| Crystal | Space group | Case | Method | Remark | Result | experimental value |
|---|---|---|---|---|---|---|
| PtZrS<sub>4</sub> | Cm | - | rVV10 | - | density of states within about 0.2 eV of the Fermi level 0.358 states/eV per atom; shear modulus (Hill average) 17.21 GPa; Young's modulus (Hill average) 45.77 GPa; Poisson's ratio (Hill average) 0.330 | - |
| W<sub>5</sub>Sc | Cmmm | - | PET-OMAD-S (machine-learned potential) | without LO-TO splitting | highest zone-center phonon frequency 280 cm⁻¹ | - |
| BiCdP | I2<sub>1</sub>2<sub>1</sub>2<sub>1</sub> | - | HSE06 | - | density of states within about 0.2 eV of the Fermi level 0.013 states/eV per atom | - |
| AlGa<sub>3</sub>Zn<sub>2</sub>O<sub>8</sub> | R-3m | +1.5% equibiaxial strain in (0001) | r²SCAN | - | energy relative to the unstrained cell 5.764 meV/atom; mean in-plane stress, positive in tension 5.975 GPa | - |
| Ni<sub>4</sub>Pt<sub>2</sub>CoFe | C222 | - | optB86b-vdW | - | density of states within about 0.4 eV of the Fermi level 1.231 states/eV per atom; spin polarisation near the Fermi level -47.76 %; largest spin moment on one atom 2.889 μB | - |
| SnLa<sub>4</sub>SeS<sub>2</sub> | I-4m2 | - | PET-OMat-S (machine-learned potential) | - | formation energy -1.7 eV per atom | - |
| enargite-type copper(I) tetrathiophosphate | - | -1.5% equibiaxial strain in (010) | PBEsol | - | volume 16 Å³ per atom | unstrained Cu3PS4 (Pmn21): volume 17.52 Å³/atom (diffraction) |
| Al<sub>4</sub>ZnSb<sub>4</sub>S | R3m | +1.12% shear, axes [0001] and [1-100] | PET-OMat-S (machine-learned potential) | - | energy relative to the unstrained cell 0.217 meV/atom; shear stress 0.238 GPa | - |
| Zn<sub>2</sub>Ni<sub>2</sub>NbTi | P-3m1 | -1% [1-100] uniaxial strain | HSE06 | - | volume 13 Å³ per atom | - |
| Ga<sub>3</sub>AlSrBaO<sub>8</sub> | P3 | - | GW (G0W0@r2SCAN) | - | calculated band gap 5.6 eV | - |
| La3Ga2 | I4/mmm | +3% biaxial strain in the (001) plane, other dimensions held | PBEsol | - | calculated band gap 0.0 eV | - |
| NaGeP | R3m | - | LDA | - | hole mass (harmonic mean over directions) 0.416 m_e; shear modulus (Hill average) 28.86 GPa; Young's modulus (Hill average) 71.19 GPa; elastic constant C11 113.0 GPa; elastic constant C12 22.99 GPa | - |
| CrWV<sub>4</sub> | P4/mmm | - | MS1 | - | density of states within about 0.4 eV of the Fermi level 1.218 states/eV per atom | - |
| TiCrNaS<sub>4</sub> | Cm | at a pressure of 5 GPa | HSE06 | - | lattice constant a 13.17 Å; lattice constant b 3.424 Å; lattice constant c 5.803 Å; density 3.212 g/cm³; mean distance to the nearest neighbour 2.405 Å; shortest distance from Cr to its first shell of neighbours 2.371 Å | - |
| Sc<sub>2</sub>S<sub>2</sub>Te | Immm | +4.5% equibiaxial strain in (100) | evGW0@PBEsol | - | calculated band gap 2.0 eV | - |
| Hg<sub>3</sub>Mg<sub>5</sub>S<sub>8</sub> | P3m1 | - | AM05 | - | calculated smallest direct gap 0.754 eV | - |